{"compound": "MgMnTeO6", "space_group": "P312", "system": "pressurized to 2 GPa", "method": "LDA", "remark": "not the ground state", "me* [m₀]": 0.89}
{"compound": "Pb3GeSe4", "space_group": "I4/mmm", "method": "GW (G0W0@r2SCAN)", "calculated VBM–CBM gap [eV]": 0.70}
{"compound": "Ga3Al2P4Sb", "space_group": "Imm2", "system": "+4.5% (001) biaxial strain", "method": "GFN1-xTB (tight binding)", "average volume per atom [Å3/atom]": 23.7}
{"compound": "Y2Pt3PdSn2", "space_group": "P3m1", "method": "PBEsol+DMFT", "largest persistent d-electron local moment in the paramagnet [Bohr magnetons]": 0.000, "maximum equal-time d-shell moment [Bohr magnetons]": 0.715, "quasiparticle mass renormalization": 1.002}
{"compound": "Ag3Au5Al6", "space_group": "Amm2", "system": "pressurized to 10 GPa", "method": "SevenNet-l3i5 (machine-learned potential)", "average volume per atom [Å3/atom]": 15.6}
{"compound": "Pb3Au2Zn2P4", "space_group": "P-3m1", "system": "shear strain of +1.2% between the [11-20] and [0001] directions", "method": "PBEsol", "reflectance at 589 nm [%]": 56.22, "index of refraction at 589 nm": 4.322, "imaginary part of the refractive index at 589 nm": 3.341, "index of refraction at 193 nm": 1.028, "imaginary part of the refractive index at 193 nm": 2.080}
{"compound": "Ti2Ta3Si4", "space_group": "P21/c", "method": "optB88-vdW", "density of electronic states g(E) within roughly 0.4 eV on either side of the Fermi level [states/eV per atom]": 0.445}
{"compound": "Ga2Se2Te", "space_group": "I41md", "system": "-0.75% (001) biaxial strain", "method": "LDA", "calculated VBM–CBM gap [eV]": 1.51}
{"compound": "monoclinic benzene (C6H6)", "system": "pressurized to 1 GPa", "experimental value": "C6H6 (P21/c) at ambient pressure: volume 8.37 Å³/atom (120 K, diffraction)", "method": "HSE06+D3", "average volume per atom [Å3/atom]": 8.8}
{"compound": "Na2BeGeP2", "space_group": "P3m1", "method": "HSE06", "calculated Eg (direct) [eV]": 2.374}
{"compound": "Y4SeO2", "space_group": "R-3m", "method": "r²SCAN", "average volume per atom [Å3/atom]": 19.6}
{"compound": "WAu5", "space_group": "P-62m", "system": "+2.4% (0001) biaxial strain", "method": "HSE06", "density of electronic states g(E) within roughly 0.2 eV on either side of the Fermi level [states/eV per atom]": 0.342}
{"compound": "Ta2NbIr3Ga3", "space_group": "Ama2", "method": "OFR2", "density of electronic states g(E) within roughly 0.4 eV on either side of the Fermi level [states/eV per atom]": 0.371}
{"compound": "In3AlP2Sb2", "space_group": "P3m1", "system": "+1% biaxial strain in the (10-10) plane, other dimensions held", "method": "B3PW91", "remark": "doubtful", "calculated Eg (direct) [eV]": 0.551}
{"compound": "Ti3Te4", "space_group": "C2/m", "method": "PET-OMat-S (machine-learned potential)", "average volume per atom [Å3/atom]": 24.4}
{"compound": "Fr2PdF5", "space_group": "P4/mmm", "method": "r²SCAN", "average volume per atom [Å3/atom]": 23.2}
{"compound": "Ca2IrInO6", "space_group": "C2/m", "method": "MGGAC", "remark": "doubtful: so small a gap may close between the k-points", "calculated VBM–CBM gap [eV]": 0.02}
{"compound": "CaZrWO6", "space_group": "P312", "method": "r²SCAN", "remark": "doubtful: two programs disagree under PBEsol", "calculated VBM–CBM gap [eV]": 3.86}
{"compound": "SrCa2MoN4", "space_group": "Pmn21", "system": "pressurized to 4 GPa", "method": "PBEsol", "directional harmonic mean hole mass ⟨1/mh*⟩⁻¹ [m₀]": 2.444}
{"compound": "SrCa3Rh2Ag2N2", "space_group": "Fmmm", "method": "vdW-DF2", "average volume per atom [Å3/atom]": 21.4}
{"compound": "Zr5FeZn4", "space_group": "P4/mmm", "method": "PBEsol", "average volume per atom [Å3/atom]": 17.4}
{"compound": "Hf2NbVN4", "space_group": "P-1", "system": "ordered P-1 structure with 60% unlike-atom pairs", "method": "r²SCAN", "density of electronic states g(E) within roughly 0.4 eV on either side of the Fermi level [states/eV per atom]": 0.221, "energy relative to the Cm ordering [meV atom⁻¹]": -1.287}
{"compound": "Ag8In2SnPbSb4", "space_group": "Cmmm", "method": "HSEsol", "average volume per atom [Å3/atom]": 22.6}
{"compound": "V7Ge", "space_group": "Pm-3", "method": "HSE06", "bulk modulus B [GPa]": 207}